First-principles data

crystal  symmetry  case  theory  remark  volume [Å³ per atom]  experimental value
HgTe  P63/mmc  at 1 GPa  r²SCAN  doubtful: it relaxed to a cell whose proportions differ from the given one's by over 8%  35  HgTe (F-43m) at ambient pressure: volume = 34.01 Å³/atom (diffraction)
Be3HgZn3S7  R3m  -  GGA-PBEsol  -  18  -
thallium nickel indium fluoride (TlNiInF6)  P312, no. 149  -  r²SCAN  -  17  -
Ta-Pd compound Ta6Pd7  R-3m, no. 166  -  HSE  -  16  -
C18H8B2N4O4  P-1  -  r2SCAN+D3(BJ)  -  11  volume = 11.64 Å³/atom (173 K, diffraction)
Cu-Zn-Ga compound Cu5Zn2Ga  I4/mmm, no. 139  -  GGA-PBEsol  -  12  -
U-Sn compound USn2  Cmmm, no. 65  -  GGA-PBEsol  -  24  -
Ni-Pt compound NiPt  Amm2, no. 38  +0.5% uniaxial strain along [001]  MEAM (force field)  -  13  -